DFT results

MEAM (force field) gives B2 PdAl (Pm-3m) (+2.25% shear strain between [110] and [001]) a lowest zone-center optical phonon frequency (negative if imaginary) of 245.2 cm-1.
DFT (PBEsol) gives La₂Rh₃Ge (#166) a C33 of 264.4 GPa, a C44 of 13.35 GPa and a νH of 0.376.
r2SCAN meta-GGA predicts that Li2InAlSe4 (I-4) (remark: without LO-TO splitting) has an ω_max(Γ) of 362 cm-1.
HSE06 hybrid DFT gives ordered BePbP₁.₅Sb₀.₅ (#5) a ΔEf of -0.01 eV atom⁻¹.
r2SCAN meta-GGA predicts that ZnSiBi2 (I-42d) has a ΔEf of 0.20 eV atom⁻¹.
r2SCAN meta-GGA gives Pb₃MgS₄ (#38) a ΔEf of -0.84 eV atom⁻¹.
r²SCAN+D3(BJ)+SOC predicts that AgSn₄ (#68) has a ΔEf of 0.13 eV atom⁻¹.
vdW-DF2 predicts that In₂PdNi (#123) has a lowest zone-center optical phonon frequency (negative if imaginary) of 37.76 cm-1.
DFT (PBEsol) predicts that AgAlS₂ (#156) has a mean atomic volume of 17.9 Å3/atom. When AgAlS2 (P3m1) is measured, the volume is 18.14 Å³/atom (diffraction).
HSE06+D3(BJ) gives Bi4Se2S (R-3m) (at 1.5 GPa) a density of states N(E) averaged over approximately EF ± 0.2 eV of 0.059 states/eV per atom.
HSE06 hybrid DFT predicts that ZnInAsSe (R3m) has a ΔEf of -0.57 eV atom⁻¹.
r2SCAN meta-GGA gives Mg₂VO₃ (#71) a magnetization M of 0.00 μ_B/atom.